{"compound": "Fe2Ga2O5", "space_group": "P-3m1", "system": "spins alternating (11-20) planes", "method": "PBEsol+SOC", "remark": "doubtful: it includes the strain energy of another functional's geometry", "energy relative to the ferromagnetic start [meV per Fe atom]": 164.7}
{"compound": "NbTiC", "space_group": "P3m1", "system": "P3m1 order with 50% unlike pairs", "method": "PET-OMat-S (machine-learned potential)", "energy relative to the P-3m1 order with 12% unlike pairs [meV/atom]": 6.991}
{"compound": "Tl4Ag4S6TeSe", "space_group": "P1", "system": "+1.2% uniaxial strain along [001]", "method": "GGA-PBEsol", "longest distance from Se to its first shell of neighbours [Å]": 2.678, "mean transverse strain [%]": -0.450}
{"compound": "HfSSe", "space_group": "P63mc", "system": "+1.5% uniaxial strain along [1-100]", "method": "QSGW", "theoretical smallest direct gap [eV]": 2.741}
{"compound": "La5As4Bi", "space_group": "I4/mmm", "method": "LDA (VWN)", "density of states within about 0.2 eV of the Fermi level [states/eV per atom]": 0.093}
{"compound": "Pt7Ni5", "space_group": "Pmm2", "system": "+2% biaxial strain in the (010) plane", "method": "MEAM (force field)", "volume [Å³ per atom]": 13.7}
{"compound": "zinc-blende HgSe", "space_group": "F-43m", "experiment": "volume = 28.15 Å³/atom (diffraction)", "method": "r²SCAN", "volume [Å³ per atom]": 29.5}
{"compound": "In3CuAuCo", "space_group": "P-3m1", "method": "r²SCAN", "density of states within about 0.4 eV of the Fermi level [states/eV per atom]": 0.573}